r²SCAN+D3(BJ) predicts that the indium aluminum arsenide InAl3As4 in P2/m has a N(E) within ~0.2 eV of E_F of 0.220 states/eV per atom.

PBE+U predicts that NaEuHf2F11 in I4/m has a cell parameter a of 8.168 Å and a length of lattice vector c of 11.68 Å.

PET-OMat-S (machine-learned potential) gives L12 Pt3Ag in Pm-3m (+1% (110) biaxial strain) an E_strained − E_unstrained of 2.839 meV/atom and an average in-plane stress (σ_xx + σ_yy)/2 (tensile > 0) of 2.857 GPa.

DFT-r2SCAN gives thallium hexachlorostannate in Fm-3m a conduction-band effective mass of 0.48 mₑ.

DFT-r2SCAN predicts that Al2NP in P3m1 has an atomic volume of 14.9 Å³ per atom.

DFT-PBEsol predicts that Sr3SbCl3 in Pm-3m has a softest optical mode frequency at q = 0 (negative if unstable) of 44.63 cm⁻¹, an average electronic part of the relative permittivity of 4.528, a long-wavelength refractive index n_∞ averaged over polarisation directions of 2.128 and an extraordinary minus ordinary refractive index of 0.000.

MACE-MPA-0 (machine-learned potential) predicts that yttrium niobate in I-4m2 has an atomic volume of 15.3 Å³ per atom. As measured, YNbO4 (C2/c) has a volume of 12.22 Å³/atom (diffraction).

vdW-DF2 gives LaFe4P12 in Im-3 (-1% biaxial strain in the (001) plane) (remark: doubtful) a N(E) within ~0.4 eV of E_F of 0.288 states/eV per atom.

TPSS gives cadmium fluoride in P4_2/mnm (remark: doubtful: it includes the strain energy of another functional's geometry) an energy relative to the P6222 phase of -169.9 meV/atom.

PET-OMat-S (machine-learned potential) predicts that the Ce-Ni-Sn compound CeNiSn in P6_3/mmc has an atomic volume of 22.1 Å³ per atom. In experiments on CeNiSn (Pnma), the volume is 21.77 Å³/atom (diffraction).

SevenNet-l3i5 (machine-learned potential) predicts that Sr2GeSi2O8 in P4bm has a softest optical mode frequency at q = 0 (negative if unstable) of -57.06 cm⁻¹.

PET-OMAD-S (machine-learned potential) gives the silver copper tin antimonide Ag3Cu3SnSb in Pmm2 a compression modulus of 99 GPa.

DFT-PBE predicts that strontium zirconate in Cmcm has an atomic volume of 14.2 Å³ per atom. As measured, SrZrO3 (Pnma) has a volume of 13.79 Å³/atom (diffraction).

LAK gives the hafnium vanadium titanium oxide HfVTi2O8 in Cmm2 (-1% (100) biaxial strain) a calculated VBM–CBM gap of 0.50 eV.

DFT-r2SCAN gives nitratine (NaNO3) in R-3c (-1% uniaxial strain along [11-20]) a conduction-band effective mass of 2.57 mₑ.

DFT (LDA) gives CdB4Ge in Pmmm (in the CdB4Si lattice) a N(E) within ~0.2 eV of E_F of 0.213 states/eV per atom.

DFT-PBEsol predicts that the Zr-Ni compound Zr2Ni in I4/mcm has an atomic volume of 17.7 Å³ per atom. Experiment gives it a volume of 18.47 Å³/atom (diffraction).

DFT-PBEsol predicts that Hf2TiSiO8 in I-4m2 (strained +1.2% in shear between [110] and [001]) has a direction-averaged hole mass m_h (harmonic mean) of 5.362 mₑ, an E_strained − E_unstrained of 0.305 meV/atom and a shear stress τ of 0.705 GPa.

DFT-PBE gives the indium gallium aluminum nitride InGaAlN3 in Cm a cell parameter a of 17.14 Å, a lattice constant b of 3.291 Å, a length of lattice vector c of 5.747 Å, a crystal density of 5.512 g/cm^3, a nearest-neighbor distance averaged over all atoms of 1.959 Å and a cell angle beta (conventional cell) of 109.5 °.

MACE-MPA-0 (machine-learned potential) gives the Ru-Ni compound Ru3Ni in Pmmm (-1% (001) biaxial strain) an E_strained − E_unstrained of 4.652 meV/atom and an average in-plane stress (σ_xx + σ_yy)/2 (tensile > 0) of -5.694 GPa.

PET-OMAD-S (machine-learned potential) predicts that bismuth oxyselenide in I4/mmm (+1.2% (110) biaxial strain) (remark: without LO-TO splitting) has a maximum zone-center phonon frequency (no LO-TO splitting) of 420 cm⁻¹.

DFT-r2SCAN gives the sodium cobalt titanium oxide NaCoTi3O8 in Cm a calculated E_CBM − E_VBM over the mesh k-points only (may exceed the true E_g, taken as 0 if below 0.1 eV) of 1.08 eV.

DFT-PBE predicts that the barium zirconium titanium oxide Ba2ZrTiO6 in Fm-3m has an atomic volume of 14.0 Å³ per atom.

RPBE predicts that the yttrium scandium indium nitride Y2ScInN4 in P2/m has a polycrystalline shear modulus in the Voigt-Reuss-Hill approximation of 97.21 GPa, a Hill Young's modulus E_H of 241.0 GPa, a Voigt-Reuss-Hill Poisson ratio ν_VRH of 0.239, a longitudinal wave velocity of the polycrystalline aggregate of 6.940 km/s and a polycrystalline shear wave velocity of 4.062 km/s.